Calculated properties

optB86b-vdW predicts that Bi_{S} (site 1 of 2) in HgS2Sn in P3m1 (sublattice concentration 1/18) (remark: doubtful: it includes the strain energy of another functional's geometry) has an energy of substitution of 2.01 eV.

PBEsol+SOC gives the (110) surface of NdCu2In in Fm-3m (4.7 Å film) an E_surf of 1.01 J/m^2.

r²SCAN+rVV10 gives a Ga2Ni4Sr(1 0 1) slab in I4/mcm (13.1 Å thick layer) an E_vac − E_F of 3.46 eV.

r²SCAN predicts that Ge2Pd2Y in I4/mmm has a volume per atom of 18.2 Å3/atom.

r²SCAN+D3(BJ) gives C_{Se} (site 2 of 3) in Cu3PSe4 in Pmn21 (sublattice concentration 1/16) a calculated largest gap near E_F of 0.347 eV and a calculated E_LUMO − E_HOMO of 0.000 eV. In the lab, Cu3PSe4 (Pmn21) shows an optical gap of 1.4 eV (at room temperature, by diffuse reflectance, on a powder).

r²SCAN predicts that an InIr8(1 0 0) slab in I4/mmm (8.2 Å thick layer) has an E_vac − E_F of 4.85 eV.

SevenNet-l3i5 (machine-learned potential) gives Ge2HoNi2 in I4/mmm (remark: not the ground state) a volume per atom of 16.1 Å3/atom.

HSE06 gives an AuCu3In(1 0 0) slab in Imma (8.2 Å thick layer) a N(E) within ~0.2 eV of E_F of 0.257 states/eV per atom.